## orthorhombic Nb1 O4 Y1(010) surface (Imm2), slab thickness = 9.9 Å
r²SCAN results
mean nearest-neighbor separation: 1.938 Å
film thickness t from the outermost nuclear positions: 9.220 Å
shortest interatomic distance: 1.712 Å

## tetragonal Au6 Mo3 Pt6 W1 (I4mm)
EAM (force field) results
average volume per atom: 16.5 Å³/atom

## rhombohedral Hf1 Ta1 V4 (R-3m)
r²SCAN results
calculated band gap: 0.00 eV

## tetragonal Mn2As(001) surface (P4/nmm), slab thickness = 19.0 Å
PBE results
E_surf: 1.21 J/m2

## monoclinic Al2 As2 In3 P3 (Cm), neutral As vacancy (next to 4 Al), supercell of 30 atoms
PBE results
calculated widest gap in the density of states around EF: 0.230 eV
calculated occupied-unoccupied gap: 0.000 eV

## monoclinic Al1 As1 Bi1 In1 (Pm), neutral antisite In on the Al sublattice (site 1 of 2), 32-atom supercell, referenced to the pure elements
PBE results
defect formation energy: 0.13 eV

## GaAlNP (Pm), Ge substituting for N (next to 3 Al and 1 Ga), 1 in 8
LDA results
density of states within about 0.4 eV of the Fermi energy: 0.127 states/eV per atom

## tetragonal Mo1 O6 W1 (P4mm), Ta on the W site, 1 out of 4
PBE results
remark: doubtful: it includes the strain energy of another functional's geometry
ΔE_sub: -0.64 eV

## Mg4AsBr3Cl2 (P31m), S substituting for Br, 1 in 9
r²SCAN results
total spin moment ms of the cell: 0.999 μ_B
maximum atom-resolved spin moment: 0.313 μ_B

## rhombohedral Ga1 In1 Se2 (R3m), two-dimensional structure, 4-layer-thick film
LDA results
remark: doubtful
electron affinity χ: 5.39 eV

## rocksalt GeC(001) surface, slab thickness = 19.5 Å
r²SCAN results
density of states within about 0.2 eV of the Fermi energy: 0.358 states/eV per atom

## B1 MgO(001) surface, slab thickness = 8.3 Å
PBEsol results
E_vac − E_VBM: 5.18 eV
experiment: MgO (Fm-3m): ionisation energy = 9.1 eV (UPS)

## monoclinic Al2 Ga1 In3 N6 (Cm)
PBEsol results
average electron effective mass: 0.14 m_0

## orthorhombic As1 Ga1 In2 Sb2(100) surface (Imm2), slab thickness = 8.9 Å
revPBE+D3 results
remark: doubtful: it includes the strain energy of another functional's geometry
E_surf: 0.57 J/m2

## monoclinic Cd1 Mg2 S4 Zn1 (Pm)
PBEsol results
formation energy per atom: -1.05 eV atom⁻¹

## trigonal Ge6 Pb2 Si3 Sn1 (P31m)
MACE-MPA-0+D3(BJ) (machine-learned potential) results
formation energy per atom: 0.19 eV atom⁻¹

## cubic SrTiO3
PBE results
calculated widest gap in the density of states around EF: 1.849 eV
calculated occupied-unoccupied gap: 1.849 eV
experiment: band gap = 3.2 eV (powder, photoelectrochemical photocurrent spectrum)

## orthorhombic Ba1 Hf1 O6 Sr1 Ti1 (Pmmm)
PBEsol results
calculated band gap: 2.40 eV

## cubic Ga1 In3 Sb4 (P-43m)
PBE results
remark: doubtful
largest normal-mode wavenumber at the simulation cell's Brillouin-zone center: 163.6 cm^-1

## monoclinic Al5 Ni1 (C2/m), Ge on the Al site (site 1 of 3), +4.5% (001) biaxial strain ({111} of the parent cubic lattice), 20% Ge-doped
WC results
density of states within about 0.4 eV of the Fermi energy: 0.429 states/eV per atom

## zincblende AlP (F-43m)
PBE+D3(BJ) results
average volume per atom: 20.5 Å³/atom

## Cs2Pb2I5Br (I4/mmm)
PET-OMAD-S+D3(BJ) (machine-learned potential) results
formation energy per atom: -1.29 eV atom⁻¹

## monoclinic Br4 Co1 Ni1 (C2/m), two-dimensional structure, thickness 1 layer
PBE results
net magnetization: 0.83 μB per atom

## rutile WO2 (P42/mnm)
PBEsol results
remark: doubtful: it includes the strain energy of another functional's geometry
formation energy per atom: -1.96 eV atom⁻¹
experiment: WO2 (P21/c): formation enthalpy = -570 kJ/mol, or -1.97 eV/atom (298 K)

## orthorhombic Bi2 Ca1(001) surface (Cmcm), slab thickness = 6.8 Å
PBEsol results
remark: doubtful
density of states within about 0.2 eV of the Fermi energy: 0.937 states/eV per atom

## BaSrTi2O6 (P4/mmm)
r²SCAN results
formation energy per atom: -3.43 eV atom⁻¹

## α-Sn(110) surface, H-terminated 7.0 Å slab
r2SCAN+rVV10 results
calculated band gap: 0.95 eV
experiment: bulk Sn (α, Fd-3m): band gap = 0.0 eV (0 K)

## cubic Mo7 W1 (Im-3m), neutral antisite Mo on the W sublattice, supercell of 32 atoms
PBEsol results
average outward relaxation of the first-neighbor shell around the defect: -0.003 Å
largest displacement of a host atom: 0.003 Å

## hexagonal N1 W1(11-20) surface (P6_3mc), slab thickness = 8.7 Å
PBEsol results
E_surf: 1.70 J/m2

## wurtzite HgTe(11-20) surface, slab thickness = 11.5 Å
PBEsol results
electron affinity χ: 4.33 eV
experiment: HgTe (F-43m): electron affinity = 5.5 eV

## Cd3HgSe2S2 (Pm)
r²SCAN results
calculated band gap: 0.72 eV

## tetragonal Al1 Ga1 In2 N4 (I-4), Cd on the In site (site 1 of 2), 1 out of 8
PBE results
maximum atom-resolved spin moment: 0.146 μ_B